Au3AlGa2S3Se3 (Cm) | rVV10 | E_form -0.34 eV per atom
Pb2TiSnO6 (Fm-3m), +3% uniaxial strain along [001], other dimensions held | GGA-PBE | energy relative to the unstrained structure 8.528 meV per atom | stress along the uniaxial loading direction (positive for tension) 6.693 GPa
Tl2As2SnS6 (P-3), +1.2% biaxial strain in the (0001) plane | r²SCAN | effective mass of electrons 0.40 m₀
AlSb (P4/mmm, tetragonal) | LAK (remark: doubtful) | density of electronic states g(E) within roughly 0.2 eV on either side of the Fermi level 0.410 states/eV per atom
Zr4CP4 (I4/mmm), -0.75% biaxial strain in the (001) plane | SevenNet-0 (machine-learned potential) (remark: without LO-TO splitting) | top zone-centre optical mode 366 cm⁻¹
SiGe (Cm), -1.6% biaxial strain in the (001) plane | HSE06@PBE | calculated lowest direct bandgap 1.191 eV
Co3Nb2Ni (P63/mmc, hexagonal) | PET-OMat-S (machine-learned potential) (remark: without LO-TO splitting) | top zone-centre optical mode 355 cm⁻¹
InGaAl2N4 (Cm), +1.2% uniaxial strain along [010] | GGA-PBEsol | lowest optical phonon frequency at Γ (imaginary shown as negative) 117.8 cm⁻¹ | ⟨ε_∞⟩ 5.631 | mean long-wavelength refractive index 2.373
ScCdInO4 (R3m) | DFT-LDA | lowest optical phonon frequency at Γ (imaginary shown as negative) 56.93 cm⁻¹
Fe5Co3Ni2 (Cmmm), -1% biaxial strain in the (001) plane | EAM (force field) | energy relative to the unstrained structure 0.669 meV per atom | average in-plane stress (tensile positive) -1.106 GPa
GeO3Zr (Pm-3m, cubic) | GGA-PBEsol | calculated band gap 1.41 eV
CdHg2ZnS4 (Amm2) | PET-OMAD-S+D3(BJ) (machine-learned potential) | volume 22.8 Å³/atom
O3PbSn (Pm-3m, cubic), under an applied pressure of 10 GPa | GGA-PBEsol | lattice constant a 4.003 Å | ρ_calc 9.682 g cm⁻³ | mean nearest-neighbor separation 2.167 Å | mean distance d_avg of the 12 nearest atoms from the Pb site 2.830 Å [observed: O3PbSn (phase not stated) at ambient pressure: density = 8.1 g/cm³]
InSb (P4/mmm, tetragonal), under an applied pressure of 0.5 GPa | GGA-PBE | calculated band gap 0.00 eV [observed: InSb (sphalerite, F-43m) at ambient pressure: band gap = 0.18 eV (at Γ)]
pyrite-type PtBi2 (Pa-3) | GGA-PBEsol | density of electronic states g(E) within roughly 0.4 eV on either side of the Fermi level 0.384 states/eV per atom | Voigt–Reuss–Hill shear modulus 30.37 GPa | VRH-averaged elastic modulus E 82.41 GPa | C11 158.9 GPa | C12 64.29 GPa | C44 22.39 GPa
Ba2O6PbZr (I4/m, tetragonal) | MACE-MPA-0 (machine-learned potential) | volume 15.9 Å³/atom
ordered Mg0.5Zn0.5O (Pmc21, orthorhombic) | HSE06@PBE | calculated lowest direct bandgap 3.870 eV [observed: Mg0.5Zn0.5O (alloy, P63mc): band gap = 4.5 eV (film)]
delta-NTa (Fm-3m, cubic) | GGA-PBE (remark: doubtful: it includes the strain energy of another functional's geometry) | energy difference ΔE with respect to the wurtzite phase -93.73 meV per atom
FeCoSn2 (P21) | DFT-LDA | calculated band gap 0.00 eV
Cl4P4W6Y (P-1, triclinic), -0.8% axial strain in the [010] direction | GGA-PBE | density of electronic states g(E) within roughly 0.4 eV on either side of the Fermi level 0.258 states/eV per atom | energy relative to the unstrained structure 0.610 meV per atom | stress along the uniaxial loading direction (positive for tension) -1.211 GPa
SnSe2, sheet | GGA-PBEsol | mean nearest-neighbor separation 2.710 Å | z_max − z_min of the atomic positions 3.180 Å | lattice constant a 3.801 Å | mean distance d_avg of the 6 nearest atoms from the Sn site 2.710 Å
demicheleite-(Br) (BiBrS) (Pnma, orthorhombic) | HSE06@PBE | calculated lowest direct bandgap 2.761 eV [observed: BiBrS (Pnma): smallest direct gap = 2.03 eV (film, photothermal deflection spectroscopy)]
LaYAl2O6 (R32) | GGA-PBE | E_form -3.30 eV per atom
ordered Ga0.6Al0.4Sb (R3m, rhombohedral), under an applied pressure of 3 GPa | GGA-PBE | lattice constant a 4.319 Å | lattice parameter c 52.84 Å | ρ_calc 5.088 g cm⁻³ | mean nearest-neighbor separation 2.642 Å | min. Ga–1NN distance 2.637 Å | longest Ga bond length in the first coordination shell 2.644 Å
CdO3Sn (C2/m, monoclinic) | r²SCAN | E_form -1.57 eV per atom
TiAl (P4/nmm) | GGA-PBEsol | volume 16.1 Å³/atom
beta-N4Si3, initial symmetry P63/m | GGA-PBE | volume 10.7 Å³/atom [observed: volume = 10.39 Å³/atom (150 K, diffraction)]
SSn, two-dimensional crystal | HSE06@PBE | CBM depth below vacuum 2.88 eV
wurtzite GaN (P63mc), +3% biaxial strain in the (0001) plane | GGA-PBEsol | harmonic mean of the directional hole effective masses 0.310 m₀ | energy relative to the unstrained structure 25.55 meV per atom | average in-plane stress (tensile positive) 11.37 GPa [observed: unstrained GaN (hexagonal, P63mc): hole mass = 0.8 m_e (300 K)]
rock-salt TiN (Fm-3m), -0.75% biaxial strain in the (001) plane | MEAM (force field) (remark: without LO-TO splitting) | top zone-centre optical mode 479 cm⁻¹
Pt3PdGeSi3 (Pm) | rev-vdW-DF2 | E_form -0.55 eV per atom
BaFe2O6Ti (R3, rhombohedral) | r²SCAN | lattice constant a 5.342 Å | lattice parameter c 14.30 Å | ρ_calc 5.538 g cm⁻³ | mean nearest-neighbor separation 2.012 Å | min. O–1NN distance 1.923 Å | longest O bond length in the first coordination shell 2.194 Å